Calculated properties

Task: estimate the DFT (LDA) result for Zn$_{4}$Te$_{3}$Se (space group P$\bar{4}$3m, #215).
Answer: bulk modulus K 60 GPa

Q: What does AM05 give for zinc-blende CdS (space group F-43m)?
A: The bulk modulus K is 58 GPa.
As measured, CdS (P63mc) has a bulk modulus of 62 GPa.

Q: What does DFT-PBEsol give for SrCd$_{2}$Ge$_{2}$ (strontium cadmium germanide) (space group I4/mmm, #139)?
A: The bulk modulus K is 55 GPa.

Q: What does DFT-PBEsol give for AlN (aluminum nitride) (space group F$\bar{4}$3m, #216)?
A: The bulk modulus K is 202 GPa.
In the lab, AlN (wurtzite, P63mc) shows a bulk modulus of 202 GPa.

Q: What does DFT-PBEsol give for face-centered cubic Pt (at 2.5 GPa)?
A: The bulk modulus K is 303 GPa.
In the lab, Pt (Fm-3m) at ambient pressure shows a bulk modulus of 278 GPa (compressibility).

Task: estimate the DFT-PBEsol result for GaAlN$_{2}$ (gallium aluminum nitride) (space group P3m1, #156) (-1% biaxial strain in the (11-20) plane).
Answer: bulk modulus K 207 GPa

Task: estimate the DFT-PBEsol result for Fe$_{3}$Ag intermetallic (space group Pm$\bar{3}$m, #221).
Answer: bulk modulus K 179 GPa

Task: estimate the DFT-PBE result for Mg$_{3}$Bi$_{2}$ intermetallic (space group P$\bar{3}$m1, #164) (on the lattice of Mg3Sb2).
Answer: bulk modulus K 51 GPa
When unstrained Mg3Bi2 (trigonal CaAl2Si2-type, P-3m1) is measured, the bulk modulus is 37 GPa (300 K, equation of state fit to powder XRD).